Computed values

With PBEsol, we obtain for PdNi3SiGe3 (space group Pm) a minimum first-shell distance around Pd of 2.420 Å and a maximum distance from Pd to its first-shell neighbors of 2.874 Å.
Calculations on PdPtSe2 (space group P-3m1) with PBEsol yield a ΔE_f of -0.21 eV atom⁻¹.
Calculations on Ti2CSi (space group R-3m) (+0.8% biaxial strain in the (0001) plane) with PBEsol yield an atomic volume of 12.9 Å³ per atom.
Calculations on Pt3Hg3In2 (space group Pm) with PBE yield an atomic volume of 21.4 Å³ per atom.
Calculations on ZrTiSn2S8 (space group C2/m) with PET-OMAD-S (machine-learned potential) yield a ΔE_f of -0.89 eV atom⁻¹.
With PBEsol, we obtain for dipotassium telluride (K2Te) (space group Fm-3m) a melting temperature of 871.6 K. In experiments on it, the melting point is 1193 K (differential thermal analysis).
With PBEsol, we obtain for Ba2SnPbO6 (space group P4/mmm) (-2% (100) biaxial strain) an energy difference ΔE with respect to the unstrained lattice of 11.67 meV/atom and a half-trace of the in-plane stress tensor (compression negative) of -6.403 GPa.
Calculations on MgZnO2 (space group P-6m2) with HSE06 yield a calculated band gap E_g of 2.95 eV. Experimentally, MgZnO2 (alloy, P63mc) has a band gap of 4.5 eV (film).
With PBE, we obtain for GeSi5 (space group Amm2) an atomic volume of 20.9 Å³ per atom.
Calculations on InGaNSb (space group Pmm2) with PBE yield an incompressibility of 63 GPa.
Calculations on Zn6Sb3As (space group R-3m) with PET-MAD-S 1.6 (machine-learned potential) (remark: without LO-TO splitting) yield a highest phonon wavenumber at q = 0 (without LO–TO splitting) of 190 cm^-1.
With PBE, we obtain for rock-salt cadmium monosulfide a ΔE_f of -0.51 eV atom⁻¹. In experiments on CdS (P63mc), the formation enthalpy is -149 kJ/mol, or -0.772 eV/atom (298 K).
With LAK, we obtain for GeSc2Te4 (space group I-4m2) a calculated direct band gap of 0.506 eV.
Calculations on α-titanium (space group P6_3/mmc) with GFN1-xTB (tight binding) yield an incompressibility of 153 GPa. When it is measured, the bulk modulus is 105.1 GPa (300 K).
With SevenNet-l3i5 (machine-learned potential), we obtain for Ba3ZrTi2O9 (space group P4mm) (+2% (001) biaxial strain) an energy difference ΔE with respect to the unstrained lattice of 8.364 meV/atom and a half-trace of the in-plane stress tensor (compression negative) of 4.855 GPa.
Calculations on Sr2HfSnO6 (space group I4/m) with r2SCAN (remark: doubtful) yield a directional harmonic mean hole mass ⟨1/m_h*⟩⁻¹ of 2.059 m_0.
With HSE06@PBE, we obtain for KHP2O6 (space group R32) a calculated direct band gap of 2.070 eV.
With PBEsol, we obtain for Hf3TiC4 (space group Cmmm) an average DOS within approximately ±0.2 eV of the Fermi level of 0.148 states/eV per atom.
Calculations on BaFe2P2O8 (space group P-1) (+2.4% [010] uniaxial strain, lateral dimensions fixed) with PBE (remark: doubtful: the gap is so narrow that the bands may be crossed or inverted) yield a calculated band gap E_g of 0.08 eV. Experimentally, unstrained BaFe2P2O8 (R-3) has an optical gap of 1.5 eV (optical spectroscopy).
Calculations on Ba2YMn3O8 (space group P4/mmm) with PBE+U yield a cell length a of 3.960 Å and a length of lattice vector c of 11.84 Å.
Calculations on aluminium nitride (AlN) (space group P-6m2) with rev-vdW-DF2 yield a C33 of 38.00 GPa and a C44 of 34.66 GPa.
With r²SCANh, we obtain for CdZnSSe (space group Pmm2) (+1.6% uniaxial strain parallel to [001]) a calculated band gap E_g of 1.91 eV. Experimentally, Cd0.5Zn0.5S0.5Se0.5 (wurtzite, P63mc) has a band gap of 2.43 eV (film, 300 K, optical transmission).
With rSCAN, we obtain for SrAl2TiO6 (space group R32) an atomic volume of 10.1 Å³ per atom.
With AM05, we obtain for Sc5GaN6 (space group P-6m2) (remark: doubtful: it includes the strain energy of another functional's geometry) a ΔE_f of -1.74 eV atom⁻¹.
With PBE, we obtain for wurtzite cadmium(II) selenide (+0.75% (0001) biaxial strain) an atomic volume of 30.0 Å³ per atom. In experiments on unstrained CdSe (P63mc), the volume is 28.05 Å³/atom (diffraction).
Calculations on YInN2 (space group P4/mmm) with PBE yield an incompressibility of 151 GPa.
Calculations on alpha-tungsten monocarbide (+0.5% (0001) biaxial strain) with PBEsol yield an average DOS within approximately ±0.2 eV of the Fermi level of 0.149 states/eV per atom, an energy difference ΔE with respect to the unstrained lattice of 1.259 meV/atom and a half-trace of the in-plane stress tensor (compression negative) of 4.476 GPa.
Calculations on GaAuSb (space group P4/nmm) with r²SCAN+rVV10 yield a N(E_F) of 0.498 states/eV per atom.
With PBE, we obtain for a 2D form of Sn4SSe7 (remark: doubtful) a valence band maximum below the vacuum level of 6.08 eV.
Calculations on SrAl2ZrO6 (space group R32) with SevenNet-0 (machine-learned potential) yield a ΔE_f of -3.02 eV atom⁻¹.
Calculations on a 2D form of aluminium monoselenide (AlSe) with WC yield a calculated band gap E_g of 1.54 eV.
With PBEsol, we obtain for Sc2GeSiO7 (space group Cm) ((001) biaxial strain, ε_∥ = +3%, ε_⊥ = 0) an energy difference ΔE with respect to the unstrained lattice of 19.93 meV/atom and a half-trace of the in-plane stress tensor (compression negative) of 8.911 GPa.